Measurements on CrBr3 (R-3) find an ordered moment of 2.83 μB (rhombohedral BiI3 type, for Cr, polarized neutron diffraction). When rhombohedral CrBr3 is calculated with SCAN, the highest spin moment of any atom is 2.973 Bohr magnetons.

When a 2D slab of ordered W0.5Mo0.5S2 in Pmmn, no. 59 (1L) is calculated with HSE06@PBE, the IP is 5.99 eV.

We ran DFT (r2SCAN) on D019 WIr3 in P63/mmc and found that its electronic density of states near the Fermi level (within about 0.4 eV) is 0.544 states/eV per atom.

When B at the C position (B_C) (site 2 of 2) in Si4C3Ge in P-4m2, no. 115 (substitution level 1/12) is calculated with DFT (PBEsol), the unit cell dimension a is 3.225 Å, the c lattice constant is 9.631 Å, the mean dopant–neighbour distance over the 4 closest atoms is 1.950 Å and the change in cell volume per atom is 1.421 %.